Calculated properties

With r2SCAN, we obtain for lead zirconium oxide (PbZrO<sub>3</sub>) (space group R-3) an average volume per atom of 17 Å3/atom. When PbZrO3 (Pbam) is measured, the volume is 14.27 Å³/atom (100 K, diffraction).
With SevenNet-l3i5 (machine-learned potential), we obtain for niobium boride (Nb<sub>2</sub>B) (space group R3m) an average volume per atom of 14 Å3/atom.
Calculations on intermetallic Mn<sub>2</sub>CoZn (space group P4mm) with HSE06 yield an average volume per atom of 15 Å3/atom.
Calculations on iron nickel telluride (FeNi<sub>2</sub>Te<sub>4</sub>) (space group C2/m) ((001) in-plane biaxial strain of +3%) with r2SCAN yield an average volume per atom of 21 Å3/atom.
Calculations on tin silicide (SnSi<sub>4</sub>) (space group I-4m2) with GFN1-xTB (tight binding) yield an average volume per atom of 24 Å3/atom.
With r2SCAN, we obtain for intermetallic Nb<sub>3</sub>Au (space group Pm-3n) an average volume per atom of 18 Å3/atom. Experimentally, it has a volume of 17.56 Å³/atom (diffraction).
Calculations on Al<sub>2</sub>O<sub>8</sub>PbSi<sub>2</sub> (space group P-3) with MACE-MPA-0 (machine-learned potential) yield an average volume per atom of 14 Å3/atom.
Calculations on As<sub>4</sub>BePbSnZn (space group I-4) with HISS yield an average volume per atom of 24 Å3/atom.
Calculations on intermetallic TaVGa<sub>2</sub> (space group Pm) with PBEsol yield an average volume per atom of 15 Å3/atom.
With PBEsol, we obtain for chalcopyrite AlGaP<sub>2</sub> an average volume per atom of 20 Å3/atom.
With HSE06, we obtain for intermetallic MgSc<sub>2</sub>Pd<sub>3</sub> (space group P4/mmm) an average volume per atom of 17 Å3/atom.
With MACE-MPA-0 (machine-learned potential), we obtain for intermetallic MgRh<sub>3</sub>In<sub>2</sub> (space group P-3m1) an average volume per atom of 16 Å3/atom.
Calculations on hafnium titanium sulfide (HfTi<sub>2</sub>S<sub>6</sub>) (space group P-31m) ((0001) in-plane biaxial strain of -1.5%) with LDA yield an average volume per atom of 18 Å3/atom.
Calculations on S<sub>3</sub>Se<sub>3</sub>SnW<sub>2</sub> (space group Cm) ((001) in-plane biaxial strain of -1.6%) with r²SCAN+D3(BJ) yield an average volume per atom of 21 Å3/atom.
Calculations on Cd<sub>4</sub>S<sub>3</sub>Se (space group I4/mmm) with LAK yield an average volume per atom of 22 Å3/atom.
Calculations on Ga2O3 (space group Ia-3) (at 1.5 GPa) with PET-OMat-S (machine-learned potential) yield an average volume per atom of 10 Å3/atom. Experimentally, Ga2O3 (C2/m) at ambient pressure has a volume of 10.44 Å³/atom (273 K, diffraction).
With HISS+SOC, we obtain for scandium yttrium nitride (Sc<sub>2</sub>YN<sub>3</sub>) (space group Cmcm) an average volume per atom of 12 Å3/atom.
With r2SCAN, we obtain for intermetallic HfAu<sub>2</sub> (space group P6/mmm) an average volume per atom of 18 Å3/atom.
With PBEsol, we obtain for calcium lanthanum niobium oxide (Ca<sub>2</sub>LaNbO<sub>6</sub>) (space group R3) ((0001) in-plane biaxial strain of -2%) an average volume per atom of 14 Å3/atom.
Calculations on CuFSrTe (space group P4/nmm) (-1.2% axial strain in the [100] direction) with LDA yield an average volume per atom of 19 Å3/atom.
With PET-OMat-S (machine-learned potential), we obtain for intermetallic TaAu (space group P4/mmm) an average volume per atom of 18 Å3/atom.
With vdW-DF-C09, we obtain for intermetallic YNiCuZn (space group R3m) an average volume per atom of 16 Å3/atom.
Calculations on intermetallic MnV<sub>2</sub> (space group I4<sub>1</sub>/amd) with r2SCAN (remark: doubtful) yield an average volume per atom of 14 Å3/atom.
With r2SCAN, we obtain for AgLaOSe (space group P4/nmm) (+1% axial strain in the [001] direction) an average volume per atom of 20 Å3/atom.